Computed values

At the HSE06 level, boron nitride (space group Fmm2, orthorhombic) shows a calculated least direct gap of 5.92 eV and a calculated band gap with spin-orbit coupling of 4.68 eV. As measured, BN (hexagonal (layered), P63/mmc) has a smallest direct gap of 6.42 eV (film, 300 K, photocurrent excitation spectroscopy). As measured, BN (hexagonal, P63/mmc) has a band gap of 5.97 eV (single crystal). At the HSE06 level, Mg4Te3S (space group Pmm2) shows a calculated least direct gap of 2.74 eV, a calculated band gap with spin-orbit coupling of 2.55 eV and a calculated least direct gap with spin-orbit coupling of 2.55 eV. According to HSE06, scandium(III) phosphate (space group Cmcm, orthorhombic) has a calculated least direct gap of 5.62 eV and a calculated band gap with spin-orbit coupling of 5.43 eV. In experiments on ScPO4 (I41/amd), the optical gap is 7.5 eV (powder, exciton peak in VUV luminescence excitation spectrum). According to HSE06, LiCeOTe (space group P4/nmm) has a calculated least direct gap of 3.02 eV.